- Rh7Ir2 (P-3m1), (01-12) surface: r2SCAN+rVV10 specific surface energy 2.89 J/m²
- RuB₂ (Pmmn): DFT-r2SCAN minimum over directions of the phonon-limited resistivity ρ at 300 K (r2SCAN, with SOC correction if any) 23.01 uOhm cm
- Li3Ni5O10 (P-1): r2SCAN+U compression modulus 103 GPa
- ordered Mg₀.₅Hg₀.₅S (P4̄m2): r2SCAN+rVV10 compression modulus 61 GPa
- Mg₂ZnTe₃ (Cc), wavelength: 355, thickness: 2000, diameter: 80, bias: 5, gap: HSE06, bands: semilocal, hole mobility: 270: HSE06, with r2SCAN's spin-orbit correction (remark: with an input set by hand) calculated photodiode E_g 2.68 eV
- Er₂Ir₃Si (R3̄m), pair: Ir Si: a learned potential, in random cells that it relaxed and DFT didn't MLFF-predicted energy of ordering for MLFF-relaxed structures not relaxed in DFT 72 meV per atom
- Cu2CdGeSe2S2 (Pmn21): DFT-HSE06 calculated band-gap energy 1.42 eV
- Mn₅Ga (Cmmm): r2SCAN, from the optical spectrum conduction-electron plasma energy 3.85 eV
- P₂Se₅ (P2₁/c): r2SCAN+rVV10 calculated minimum direct band gap 1.35 eV
- PbSe (Cmcm): DFT-HSE06 calculated minimum direct band gap 1.33 eV [experimental value: PbSe (rocksalt, Fm-3m): smallest direct gap = 0.29 eV (300 K, direct)]
- AgSn₄Se₈(0001) (R3̄m): r2SCAN+rVV10 specific surface energy 0.31 J/m²
- YMn₂B₆ (Immm): DFT-r2SCAN maximum on-site magnetic moment 1.94 μB, J_s 0.00 T, absolute spin polarisation at the Fermi level 0.00 %, ferromagnetic stabilization energy relative to the lowest competing magnetic order -134 meV per magnetic atom
- Pb₃GeO₅ (P2₁): DFT-PBEsol ρ 8.54 g/cm3, decomposition energy ΔE_d (compound minus competing phases) -2 meV per atom
- Gd₅Y₃O₁₂ (C2): DFT-r2SCAN formation energy from the elements -3.78 eV per atom
- Cu3Ir4O12 (Im-3): DFT-r2SCAN average volume per atom 10.5 Å^3/atom
- La₃Zn₃Ge₂SbO₁₄(101̄0) (P321): DFT-r2SCAN specific surface energy 0.85 J/m²
- pyrite-type PbO2 (Pa-3), (311) surface: DFT-r2SCAN ionisation energy 6.74 eV
- CdAl₄As₄Se (Cm), temperature: 300: r2SCAN+rVV10 lattice contribution to the c-axis thermal conductivity at 300 K from Boltzmann transport theory at the r2SCAN level 9.68 W/(m K)
- CsIr₂P₂ (I4/mmm): the bands' velocities (r2SCAN, with PBEsol's spin-orbit correction) r2SCAN plasma frequency 3.34 eV
- HgCl2 (Pnma), (610) surface: r2SCAN+rVV10 specific surface energy 0.20 J/m²
- Mn₃SnC (Pm3̄m): DFT-r2SCAN compression modulus 95 GPa
- LuAuO₂ (P6₃/mmc): DFT-r2SCAN ρ 10.74 g/cm3, decomposition energy ΔE_d (compound minus competing phases) 57 meV per atom, cohesive energy 5.78 eV per atom
- NiMnTiO₄ (P4₃22): r2SCAN+U G-modulus 55 GPa, Young's modulus E 150 GPa
- Na2Pd4Ga3 (Cmce): phonons alone in r2SCAN, at 300 K r2SCAN electron mean free path at 300 K 8.8 nm
- GdScO3 (Pnma): DFT-HSE06 average volume per atom 12.5 Å^3/atom [experimental value: volume = 12.47 Å³/atom (diffraction)]
- Cu₂Ga₂TeS₃ (C2), temperature: 900, bands: hse06, doping: 19: Boltzmann transport at a constant relaxation time (r2SCAN's bands fitted to HSE06's, with spin-orbit coupling) thermoelectric power from the band structure alone for 10¹⁹ holes/cm³ at 900 K 531 uV/K, transport effective mass at a hole density of 10¹⁹ cm⁻³ and 900 K 1.03 m0, p-type complexity factor N_v*K* at 900 K and p = 10¹⁹ cm⁻³ 2.9, maximum p-type power factor at 900 K (τ = 10 fs) 68.1 μW/(cm K²), doping-optimized p-type power factor along the most favorable axis at 900 K for a 10 fs scattering time 76.2 μW/(cm K²), p-type PF_best/PF_worst at 900 K and the optimal doping for the best axis 1.3
- beta-GaS (P63/mmc): TASK calculated smallest vertical gap minus fundamental gap at the TASK level 0.50 eV
- Sc3MgRu2 (P4/mmm): DFT-r2SCAN median-to-maximum ratio of the plasma frequencies along the three principal axes 0.88, flat-surface solar absorptance 44 %, T_vis (daylight, 10 nm thick film) 29 %, −ε_1/ε_2 at 633 nm 0.00, reflectivity at 633 nm 50 %, variation of reflectance R with polarisation at 633 nm 2 points
- Sr4NiZn3 (Pm): DFT-r2SCAN ρ 4.17 g/cm3, decomposition energy ΔE_d (compound minus competing phases) 25 meV per atom, cohesive energy 2.18 eV per atom, density of states at the Fermi level 0.58 per eV per atom
- Ag₂HgSiSeS₃ (Cm): a fit to the RPA's screening (on r2SCAN's bands) screening wavenumber 1.24 Å⁻¹
- ordered MgTe₀.₅Se₀.₅ (R3m): Boltzmann equation in r2SCAN+rVV10 relative coherence contribution to the lattice thermal conductivity at 300 K (BTE, r2SCAN) 0.51 %, κ_L,max/κ_L,min at 300 K (r2SCAN, BTE) 1.26, 300 K lattice thermal conductivity (LTC) in the lowest-κ direction from r2SCAN Boltzmann transport calculations 10.39 W/(m K), average frequency-normalised phonon linewidth at 300 K (Boltzmann transport, r2SCAN) 0.84 %, average κ_L at 300 K (BTE, r2SCAN) 12.20 W/(m K)
- La₃NiAu₃ (Imm2): r2SCAN+rVV10 net magnetic moment μ 0.00 μ_B/atom